First-principles data

Cs₃CuAgI [Pmma], superlattice, 2/2 stacking by MACE-MPA-0 (machine-learned potential) => Hill-averaged shear modulus GH 3.62 GPa, modulus of elasticity (Hill average) 9.56 GPa, Poisson's ratio (Voigt–Reuss–Hill average) 0.321, aggregate compressional wave velocity VP 1.821 km s⁻¹, polycrystalline shear wave velocity 0.934 km s⁻¹, ΘD (elastic) 86.60 K
MgAl2Se2S2 [C2], 1 + 1 superlattice by TPSS => volume per atom 24.1 Å3/atom
MgPt₂Si₂ [Cmcm] by GGA-PBEsol => DOS within ~0.4 eV of EF 0.261 states/eV per atom
SnSb [Pmma], superlattice, 3/3 stacking by HSE => volume per atom 28.0 Å3/atom [measured: SnSb (Fm-3m): volume 28.79 Å³/atom (diffraction)]
SrMgPF [P4/nmm] by GGA-PBEsol => median photon energy of the optical transitions 4.596 eV
Y₂CdAg [Fm3̄m] by r²SCAN => formation energy per atom -0.37 eV per atom
CdHgC₂N₄ [R3̄m], superlattice, 2/2 stacking by MS-PBEl => average electron effective mass 0.82 mₑ
Ca₂In₂S₅, two-dimensional (2D) nanosheet, parallel-stacked bilayer with S directly above non-interfacial S by evGW0@PBEsol => calculated lowest direct band-gap energy E_dir 2.271 eV
CaO₂ [I4/mmm] by r²SCAN (remark: doubtful: two programs disagree under PBEsol) => formation energy per atom -2.12 eV per atom [measured: formation enthalpy -652.7 kJ/mol (C11, 298.15 K)]
ordered Hf₀.₅Ti₀.₅V₃ [P4mm], superlattice, 1/1 stacking by HSE => volume per atom 14.8 Å3/atom
AgNi [Cmmm] by r²SCAN (remark: doubtful: it includes the strain energy of another functional's geometry) => formation energy per atom 0.21 eV per atom
RbK₂Cu₃P₂ [R3̄m] by GGA-PBEsol => harmonic average of the effective mass of holes over crystal directions 0.742 mₑ
ZrTa₃AlSn [Amm2], superlattice, 2/2 stacking by r²SCAN => DOS within ~0.4 eV of EF 0.604 states/eV per atom
TlRbLi₂Se₂ [P4mm] by GGA-PBEsol => crystal density 5.139 g/cm3, average nearest-neighbor distance ⟨dNN⟩ 2.812 Å, a-axis lattice constant 4.427 Å, c-axis lattice parameter 7.612 Å, average distance from Se to its 4 nearest neighbors 2.592 Å
V2CSn MAX phase [P63/mmc] by PET-MAD-S 1.6 (machine-learned potential) => Hill-averaged shear modulus GH 81.20 GPa, modulus of elasticity (Hill average) 206.0 GPa, elastic stiffness constant C11 238.8 GPa, elastic stiffness constant C12 90.62 GPa, elastic stiffness constant C13 101.1 GPa, elastic stiffness constant C33 276.8 GPa
NaLiCa₂Cl₆ [R3], superlattice, 2/2 stacking by r²SCAN => formation energy per atom -2.45 eV per atom
PdAg₂Au₂ [Pmmm], superlattice, 1/1 stacking by r2SCAN+rVV10 (remark: doubtful: it includes the strain energy of another functional's geometry) => formation energy per atom -0.10 eV per atom
Mg₃ZnSeSTe₂ [Pmm2], superlattice, 1/1 stacking by HSE => volume per atom 27.9 Å3/atom
Ti₂SnC MAX phase [P6₃/mmc] by r²SCAN => DOS within ~0.4 eV of EF 0.467 states/eV per atom
LaAuCuGaSn [Pma2], superlattice, 2/2 stacking by GGA-PBEsol (remark: doubtful) => DOS within ~0.4 eV of EF 0.431 states/eV per atom
Ge₂InGaBi₂Se₂ [P3m1], superlattice, 1/1 stacking by TM => harmonic average of the effective mass of holes over crystal directions 0.300 mₑ
CaBiSbO₄ [Cm], superlattice, 1/1 stacking by r²SCAN => onset of the high-absorption region (α ≥ 10/μm) 3.553 eV, reflectivity at 589 nm 16.32 %, refractive index at 589 nm 2.355, imaginary refractive index (589 nm) 0.000, refractive index at 193 nm 2.204, imaginary refractive index (193 nm) 1.359
MnFe3PdNi [Pm] by GGA-PBEsol (remark: doubtful) => average distance from Mn to its 12 nearest neighbors 2.528 Å
LaYIr₂As₂ [Imm2], superlattice, 1/1 stacking by PET-MAD-S 1.6 (machine-learned potential) => ΘD (elastic) 204.3 K